DFT results

crystal & space group & case & functional & remark & result & measured \\
\hline
ordered Mg$_{0.5}$Cd$_{0.25}$Zn$_{0.25}$S & R$\bar{3}$m, no. 166 & (11$\bar{2}$0) surface plane, 5.5 Å thick film & GGA-PBEsol & - & mean distance to the nearest neighbour 2.502 Å; distance between the film's outermost nuclei 3.788 Å; shortest distance between two atoms 2.409 Å & - \\
ordered Cd$_{0.4}$Zn$_{0.6}$S$_{0.8}$Se$_{0.2}$ & R3m, no. 160 & (11$\bar{2}$0) surface plane, 7.9 Å thick film & r²SCAN & - & calculated smallest direct gap 2.391 eV & - \\
AuCd-type MoPt & - & (001) surface plane, 9.8 Å thick film & r²SCAN+rVV10 & doubtful: it includes the strain energy of another functional's geometry & surface energy 2.73 J/m² & - \\
HfZrCo2Ni2Si4 & C2/m & - & SevenNet-l3i5 (machine-learned potential) & - & formation energy -0.80 eV per atom & - \\
PdSbSe & P213 & P substituting for Se, 1 in 8 & GGA-PBEsol & - & density of states within about 0.4 eV of the Fermi level 0.405 states/eV per atom & - \\
strontium magnesium fluoride & Cmc2$_1$, no. 36 & - & PBE+D3(BJ) & doubtful: it includes the strain energy of another functional's geometry & formation energy -3.78 eV per atom & - \\
CoNi3Si8 & Pmmm & - & DFT-LDA & doubtful: it includes the strain energy of another functional's geometry & formation energy -0.52 eV per atom & - \\
lithium zinc germanate & Pc, no. 7 & substitutional N on the O site (site 3 of 4), doped with 12.5% nitrogen & mBJ & doubtful & calculated widest gap near the Fermi level 3.474 eV & - \\
ordered Mg$_{0.5}$Zn$_{0.5}$O & P3m1, no. 156 & substitutional Cl on the O site (next to 3 Mg and 1 Zn), on 1 of 18 sublattice sites & r²SCAN & - & lattice constant a 3.307 Å; lattice constant c 5.210 Å; mean distance from the doped site to its 4 nearest neighbours 2.395 Å; change in volume per atom 4.438 % & - \\
CdGeI$_6$ & P312, no. 149 & nanosheet, 3-layer stack & PBE+D3(BJ) & - & mean distance to the nearest neighbour 2.810 Å; height between the outermost atoms 17.01 Å; mean spacing of the layers 6.839 Å & - \\
cesium platinum iodide & Fm$\bar{3}$m, no. 225 & - & PET-MAD-S 1.6 (machine-learned potential) & - & volume 42.4 Å³ per atom & volume = 40.73 Å³/atom (diffraction) \\
Ga$_5$AlSb$_5$P & Cm, no. 8 & - & PET-MAD-S 1.6 (machine-learned potential) & - & shear modulus (Hill average) 31.23 GPa; Young's modulus (Hill average) 78.17 GPa; highest zone-centre vibration of the computed cell 370.1 cm⁻¹; energy of mixing from Ga5AlSb6 and Ga5AlP6 in the Cm structure 36.23 meV/atom & - \\
SnGe4STe4 & R3m & - & GGA-PBE & - & lattice constant a 4.208 Å; lattice constant c 54.28 Å; density 5.696 g/cm³; mean distance to the nearest neighbour 2.827 Å; shortest distance between two atoms 2.750 Å & - \\
Sn$_3$S$_2$Se$_4$ & R3, no. 146 & nanosheet, layer count 1 & HSE06@PBE & - & calculated smallest direct gap 1.983 eV & - \\
RuSbAs & Pmn21 & P substituting for As, under -1% of biaxial strain in the (010) plane (on the ordered crystal's own axes), 1 in 8 & GGA-PBE & - & lattice constant a 3.092 Å; lattice constant b 6.501 Å; lattice constant c 5.693 Å; mean distance from the doped site to its 4 nearest neighbours 2.456 Å; change in volume per atom -0.405 % & - \\
MgCaO2 & R-3m & (10-10) surface, 5.5 Å film & GGA-PBE & - & ionization energy 4.08 eV & - \\
NbW$_2$ & I4/mmm, no. 139 & (100) surface plane, 4.8 Å thick film & PET-OMAD-S (machine-learned potential) & - & surface energy 3.65 J/m² & - \\
ordered InP$_{0.6}$As$_{0.4}$ & R3m, no. 160 & (11$\bar{2}$0) surface plane, 8.6 Å thick film & PBEsol+D3(BJ) & - & calculated band gap 1.14 eV & InP0.6As0.4 (alloy, F-43m): band gap = 0.93 eV (film, 4 K, photoluminescence) \\
gallium telluride & R3m, no. 160 & nanosheet, 2-layer stack & r²SCAN+D3(BJ) & - & cleavage energy 0.26 J/m² & - \\
ordered Mg$_{0.2}$Zn$_{0.8}$O & Cm, no. 8 & substitutional N on the O site (site 5 of 5), doped with 6.67% nitrogen & HSEsol & doubtful & calculated widest gap near the Fermi level 1.801 eV; calculated gap between filled and empty levels 0.000 eV & Mg0.2Zn0.8O (alloy, wurtzite, P63mc): optical gap = 3.75 eV (film, 300 K, nominal composition, Mg fraction 0.1725 by EDX, Tauc plot of absorption) \\
stishovite (SiO2) & P42/mnm & (100) surface, 8.4 Å film & LAK & doubtful: it includes the strain energy of another functional's geometry & surface energy 1.27 J/m² & SiO2 (phase not stated): mean surface energy = 0.287 J/m² (surface free energy in vacuo) \\
montroydite (HgO) & Pnma & P substituting for O, 1 in 16 & r²SCAN+D3(BJ) & - & substitution energy 2.08 eV & - \\
C54 titanium digermanide & - & (100) surface plane, 3.8 Å thick film & GGA-PBEsol & - & calculated band gap 0.00 eV & bulk TiGe2 (Fddd): band gap = 0 eV (metallic, no gap) \\
HfNbAl$_6$ & C2/m, no. 12 & substitutional Fe on the Al site (next to 8 Al, 3 Hf and 1 Nb), on 1 of 18 sublattice sites & PET-OMat-S (machine-learned potential) & - & substitution energy 0.89 eV & - \\
SnSi$_5$Ge$_5$C & Pm, no. 6 & neutral C on the Ge site (site 1 of 5), supercell size: 24 atoms, reference: pure elements & r²SCAN & doubtful: it includes the strain energy of another functional's geometry & formation energy 2.07 eV & - \\
Cu2SeSO8 & Amm2 & - & DFT-LDA & - & magnetic moment 0.12 μB per atom & - \\
ZrTi$_2$N$_3$ & I4/mmm, no. 139 & (110) surface plane, 4.4 Å thick film & GGA-PBE & doubtful: it includes the strain energy of another functional's geometry & surface energy 1.26 J/m² & - \\
orthorhombic Ba2SiO4 & Pnma & Pb substituting for Ba (20-fold site), 1 in 8 & GGA-PBEsol & - & lattice constant a 7.473 Å; lattice constant b 5.720 Å; lattice constant c 10.37 Å; mean distance from the doped site to its nearest neighbour 2.376 Å; change in volume per atom 0.447 % & - \\
TiZrCN & P4/mmm & (110) surface, 4.5 Å film & r²SCAN+rVV10 & doubtful: it includes the strain energy of another functional's geometry & surface energy 1.73 J/m² & - \\
BiSbSeTe$_2$ & Cm, no. 8 & neutral H interstitial, supercell of 30 atoms & PBE+D3(BJ) & - & calculated gap between filled and empty levels 0.000 eV & - \\
TiPtSi$_2$ & Pmn2$_1$, no. 31 & (010) surface plane, 5.5 Å thick film & PBE+rVV10L & doubtful: it includes the strain energy of another functional's geometry & surface energy 1.88 J/m² & - \\
TiAl$_3$C$_3$ & P6$_3$/mmc, no. 194 & - & GGA-PBE & - & density of states within about 0.4 eV of the Fermi level 0.219 states/eV per atom & - \\